Simulation summary

H2HgF4 [C2/m, monoclinic] (at 3 GPa) was studied in optB88-vdW, where its volume equals 10.5 Å³/atom. Within LDA, Hg2Cd3S4Se [R3m] (+3% biaxial strain in the (0001) plane) is found to have a computed band gap of 0.00 eV. BaSrSn2Se6 [Amm2, orthorhombic] was studied in PBEsol+D3(BJ), where its volume equals 25.0 Å³/atom. Within PBEsol, InGa3PSb2As [Pmm2, orthorhombic] (-3% uniaxial strain along [001]) is found to have a volume of 26.0 Å³/atom. BaAg2SiS2Te2 [C2, monoclinic] was studied in HISS+SOC, where its volume equals 27.8 Å³/atom. Within PBEsol, Sc2ZnAl [P4/mmm, tetragonal] (+3% biaxial strain in the (110) plane) is found to have a volume of 19.3 Å³/atom. Within MS2, L12 CrPt3 (+0.75% biaxial strain in the (110) plane) is found to have a net moment of 0.70 μB/atom. As measured, unstrained Cr0.25Pt0.75 (Pm-3m) has a saturation moment per atom of 0.63 μB (spontaneous magnetization). In7As2Sb5 [R3m] was studied in PET-OMAD-S+D3(BJ) (machine-learned potential), where its elastic constant C44 equals 18.38 GPa, its Poisson's ratio (Hill average) equals 0.311, its Vickers hardness (empirical estimate) equals 3.159 GPa, its longitudinal speed of sound in a polycrystal equals 3.605 km/s, its transverse speed of sound in a polycrystal equals 1.889 km/s and its elastic Debye temperature equals 198.9 K.